DFT results

According to LDA, B1 cadmium(II) selenide (orthorhombic Pmmn starting cell) (remark: doubtful) has a mean density of states in a window of roughly ±0.4 eV centred on E_F of 0.202 states/eV per atom. At the rigid-ion Morse (force field) level, ordered Sn0.5Si0.5O2 (P2_1/c, no. 14) shows an atomic volume of 9.5 Å³/atom. According to PBEsol, Ti3NbO8 (P-4m2, no. 115) has an atomic volume of 9.9 Å³/atom. Experimentally, LaCuO2 (R-3m) has a = 3.83, c = 17.1 Å (diffraction). According to PBE, delafossite LaCuO2 (R-3m) has a unit-cell edge length a of 3.860 Å, a cell length c of 17.08 Å, a calculated density of 5.299 g/cm³ and an average nearest-neighbor distance of 1.979 Å. According to PBE, Zr2V3C2N3 (I4mm, no. 107) (cell parameters taken from Zr2Nb3C2N3) (remark: doubtful: differences from other cells or methods may come from unequal k-meshes, smearings or other settings) has a largest on-site spin moment of 0.925 Bohr magnetons. According to PBE, MgCd2O3 (P3m1, no. 156) has a C33 of 179.5 GPa, a C44 of 18.73 GPa, a Hill-averaged Poisson ratio of 0.384, an aggregate compressional wave velocity V_P of 4.868 km s⁻¹, a S-wave velocity of the polycrystalline material of 2.110 km s⁻¹ and a Debye temperature from elastic constants of 286.1 K. According to PET-OMat-S+D3(BJ) (machine-learned potential), ordered InSe0.25S0.75 (P3m1, no. 156) has a formation energy from the elements of -0.57 eV atom⁻¹. At the PBE level, CdBeSeTe (P3m1, no. 156) shows an atomic volume of 26.0 Å³/atom. According to optB86b-vdW, BaScGa8 (C2/m, no. 12) (remark: doubtful: it includes the strain energy of another functional's geometry) has a formation energy from the elements of -0.35 eV atom⁻¹. At the PBE level, a 2D slab of VSe2 (vanadium(IV) selenide) shows a mean density of states in a window of roughly ±0.2 eV centred on E_F of 0.470 states/eV per atom, a near-E_F spin polarization of -8.75 % and an average in-plane Young's modulus of the sheet of 63.98 N/m. According to WC, Na3AlCSe (Ima2, no. 46) ((001) biaxial strain, ε = -2%) has a CBM effective mass of 0.17 m₀. When ZnS (P63mc) is measured, the band gap is 3.83 eV (8H). According to GLLB-SC, 8H-zinc monosulfide (P6_3mc, no. 186) has a calculated band gap of 3.76 eV. At the PBEsol level, Mn2TiMoO7 (Cm) shows an average distance from the Ti site to its 4 nearest neighbors of 1.848 Å. In the lab, SrTiO3 (Pm-3m) shows a volume of 11.85 Å³/atom (diffraction). According to PBE, cubic SrTiO3 (Pm-3m) has an atomic volume of 12.3 Å³/atom. According to PBE+U, La3NiO6 (Cmc2_1, no. 36) has a largest on-site spin moment of 2.030 Bohr magnetons. At the SevenNet-0 (machine-learned potential) level, NaBiO3 (R3c) (started as R3c) shows a minimum optical phonon frequency ω_min at the Γ point (imaginary modes negative) of 134.0 cm⁻¹. According to PBE+U, VSe (vanadium(II) selenide) (Cmcm, no. 63) has a calculated band gap of 2.11 eV. At the LDA level, TiWO5 (I4mm, no. 107) (at a pressure of 6 GPa) shows a unit-cell edge length a of 5.081 Å, a cell length c of 8.881 Å, a calculated density of 4.514 g/cm³, a minimum first-shell coordination distance d_min of Ti of 1.811 Å, a longest Ti–neighbour distance in the first coordination sphere of 1.850 Å and a volumetric strain of -4.139 %. At the PBE level, hexagonal cadmium monosulfide ((0001) biaxial strain, ε = +1%) shows a strain energy E_s of 1.427 meV atom⁻¹ and an average in-plane stress (tensile positive) of 0.904 GPa. At the PBEsol level, ordered W0.5Mo0.5N (P-3m1, no. 164) ((11-20) biaxial strain, ε = -2%) shows a mean density of states in a window of roughly ±0.2 eV centred on E_F of 0.417 states/eV per atom, a Fermi-surface average of v_F of 7.553 10⁵ m/s, a strain energy E_s of 20.86 meV atom⁻¹ and an average in-plane stress (tensile positive) of -16.57 GPa. At the r2SCAN level, Cr2MoO6 (Aea2, no. 41) shows a calculated E_g sampled on the k-grid (possibly larger than the full-zone gap, set to 0 when less than 0.1 eV) of 0.87 eV. According to RPBE, WCr7N8 (P3m1) (on the lattice of WMo7N8) (remark: doubtful) has a mean density of states in a window of roughly ±0.4 eV centred on E_F of 0.746 states/eV per atom. According to PBE+D3(BJ), CuAu-type In0.5Ga0.5As has an atomic volume of 26.1 Å³/atom. At the PET-OMat-S (machine-learned potential) level, LaCeNiO4 (I4mm, no. 107) ((001) biaxial strain, ε = +3%) (remark: doubtful: it relaxed to a cell whose proportions differ from the given one's by over 8%) shows an atomic volume of 14.1 Å³/atom.